Calculated properties

C10H18 (space group P2_1/c) (under 1.5 GPa) was studied in DD-r2SCANH, where its computed direct gap Eg,dir equals 9.679 eV.
Within N12-SX, In2Al3P3S3 (space group Pmm2) is found to have a computed direct gap Eg,dir of 2.485 eV.
SnGa4S7 (space group Pc) (-2% biaxial strain in the (001) plane) was studied in DFT-PBEsol, where its computed direct gap Eg,dir equals 2.523 eV. In experiments on unstrained SnGa4S7 (monoclinic, Pc), the band gap is 3.1 eV.
Within DFT-PBEsol, delafossite silver gallate (space group R-3m) is found to have a computed direct gap Eg,dir of 1.839 eV. Experimentally, AgGaO2 (Pna21) has a band gap of 2.19 eV (powder).